First-principles data

PET-OMAD-S (machine-learned potential) gives Ga₄InAs₂N₂Sb (Cm, #8) a ΔEf of -0.14 eV/atom.
DFT (r2SCAN) predicts that Si₅C₄Ge (I4̄m2, #119) has a ΔEf of -0.04 eV/atom.
DFT (PBEsol) gives AgSiSb (R3m, #160) a ΔEf of 0.31 eV/atom.
AM05 predicts that MoNbN (P4/nmm, #129) has a ΔEf of -0.87 eV/atom.
DFT (r2SCAN) gives CsCl₃ (R3̄m, #166) a ΔEf of -1.17 eV/atom.
hybrid DFT (HSE06) gives CdScCsBr₆ (P312, #149) a ΔEf of -1.71 eV/atom.
PET-OMAD-S (machine-learned potential) predicts that PbSnCd₂Ge₂P₂As₂ (P1, #1) has a ΔEf of 0.01 eV/atom.
revTPSS predicts that HgTi₂IBr₃ (Cm, #8) (remark: doubtful: it includes the strain energy of another functional's geometry) has a ΔEf of -0.95 eV/atom.
r2SCAN+rVV10 gives Mg₂Pb₃Se₂Te₃ (Imm2, #44) a ΔEf of -0.75 eV/atom.
PET-OMat-S (machine-learned potential) predicts that RhBa₂ (Fm3̄m, #225) has a ΔEf of -0.11 eV/atom.
DFT (r2SCAN) gives NiZnP (F4̄3m, #216) a ΔEf of -0.20 eV/atom.
r2SCAN+SOC predicts that HgCs₂Cl (Cmcm, #63) has a ΔEf of -1.24 eV/atom.
r2SCAN+D4 predicts that barium metaphosphate (BaP₂O₆) (P3̄1m, #162) has a ΔEf of -2.52 eV/atom.
DFT (PBEsol) gives MoIr (Amm2) a ΔEf of -0.20 eV/atom.
optB88-vdW gives ZnPdPtHf (I4̄m2, #119) a ΔEf of -0.86 eV/atom.
hybrid DFT (HSE06) predicts that FeGaLa₂O₆ (R3̄, #148) (remark: not the ground state) has a ΔEf of -2.75 eV/atom.
DFT (PBEsol) gives MgCd2Te3 (Pm) a ΔEf of -0.53 eV/atom.
PET-OMat-S (machine-learned potential) gives Pd₂Sc (Fddd, #70) a ΔEf of -0.84 eV/atom.
hybrid DFT (HSE06) predicts that AgRh (Pm3̄m, #221) has a ΔEf of 0.44 eV/atom.
SevenNet-0 (machine-learned potential) predicts that Co₂MnLa (R3̄m, #166) has a ΔEf of -0.05 eV/atom.
DFT (PBEsol) gives Ca₂C₃ (C2/m, #12) a ΔEf of -0.17 eV/atom.
MS-PBEl gives Sc₄Ba₄As₃P (I4mm, #107) (remark: doubtful: it includes the strain energy of another functional's geometry) a ΔEf of -0.98 eV/atom.
PET-OMat-S (machine-learned potential) gives TiBiSe2 (P-6m2) a ΔEf of -0.77 eV/atom.
DFT (r2SCAN) predicts that AgCsS (P6₃/mmc, #194) has a ΔEf of -0.79 eV/atom.
DFT (PBEsol) gives ZnLa (Imma, #74) a ΔEf of -0.26 eV/atom. As measured, ZnLa (Pm-3m) has a formation enthalpy of -59.99 kJ/mol (powder, 298 K, solution calorimetry in liquid tin).
PET-OMat-S (machine-learned potential) gives SrAu2InSn (Imm2) a ΔEf of -0.49 eV/atom.
hybrid DFT (HSE06) gives CsPbInCl6 (P312) a ΔEf of -1.48 eV/atom.
LDA+SOC predicts that IrHf₂ (P4/mmm, #123) (remark: doubtful: it includes the strain energy of another functional's geometry) has a ΔEf of -0.64 eV/atom.
DFT (r2SCAN) predicts that CoRuZrP₂ (I4̄m2, #119) has a ΔEf of -0.88 eV/atom.
DFT (r2SCAN) predicts that MgPb₆Se₇ (I4/mmm, #139) has a ΔEf of -0.76 eV/atom.
AM05 predicts that ZnPt₆Mo (P4/mmm, #123) (remark: doubtful: it includes the strain energy of another functional's geometry) has a ΔEf of -0.35 eV/atom.
DFT (LDA) gives Zn2SeTe (Pmc21) (remark: doubtful: it includes the strain energy of another functional's geometry) a ΔEf of -0.51 eV/atom.